half-Heusler VCoGe
functional: DFT (r2SCAN)
computed band gap: 0.93 eV

Co2AgCu3 in P4/mmm, No. 123
functional: AM05
DOS within ~0.2 eV of EF: 0.952 states/eV per atom
spin polarisation near the Fermi level: -70.32 %
highest spin moment of any atom: 1.653 Bohr magnetons

Be3HgS4 in P-43m
functional: hybrid DFT (HSE06)
computed minimum direct band gap: 3.436 eV
directionally averaged hole effective mass (harmonic mean): 0.518 m0

Y2FePt3Si4 in P-4m2, No. 115
functional: v2-sregTM
DOS within ~0.2 eV of EF: 0.388 states/eV per atom

RuFe3Cd4 in P4/mmm, No. 123
functional: DFT (PBEsol)
lowest zone-centre optic mode frequency (negative when imaginary): 74.93 cm-1

La4GeSi3 in Pmm2, +0.75% biaxial strain in the (001) plane
functional: PET-MAD-S 1.6 (machine-learned potential)
volume per atom: 26.1 Å³/atom

Ag3Ni2F7 in I4/mmm, at 16 GPa
functional: hybrid DFT (HSE06)
highest spin moment of any atom: 1.790 Bohr magnetons

BaGe3Te4 in Pm
functional: GW (G₀W₀@r2SCAN)
computed band gap: 0.98 eV

ScCrO4 in I4_1/amd, No. 141, magnetic ordering: ferromagnetic
functional: DFT (PBEsol)
net magnetic moment μ: 0.16 μB per atom

Mn5Fe2Pt3 in P4/mmm, No. 123
functional: OFR2
net magnetic moment μ: 1.91 μB per atom

Ni5Cu3 in Cmmm, No. 65
functional: DFT (PBEsol)
volume per atom: 10.7 Å³/atom

Lu6Se5 in C2/m, No. 12, ε_biax = +1.6% in the (001) plane
functional: DFT (r2SCAN)
volume per atom: 23.6 Å³/atom

LiLu2RuO6 in C2/m
functional: TASK
net magnetic moment μ: 0.30 μB per atom

Ba2IrO4 in P2/m, No. 10
functional: PBEsol+SOC
DOS within ~0.2 eV of EF: 0.588 states/eV per atom
highest spin moment of any atom: 0.230 Bohr magnetons
maximum on-site orbital magnetic moment (absolute value): 0.075 Bohr magnetons
measured: Ba2IrO4 (I4/mmm): ordered moment = 0.34 μB (for Ir, muon spin rotation)

YRh2P2 in P4/nmm, No. 129
functional: SevenNet-l3i5 (machine-learned potential)
Hill shear modulus: 34.26 GPa
VRH Young's modulus: 95.89 GPa
elastic modulus C11: 203.4 GPa
elastic modulus C12: 133.8 GPa
elastic modulus C13: 132.2 GPa
elastic modulus C33: 227.6 GPa

CdTa2Mo in P4/mmm, No. 123
functional: LAK
remark: doubtful
DOS within ~0.2 eV of EF: 0.323 states/eV per atom
mean magnitude of the group velocity on the Fermi surface: 2.700 10⁵ m/s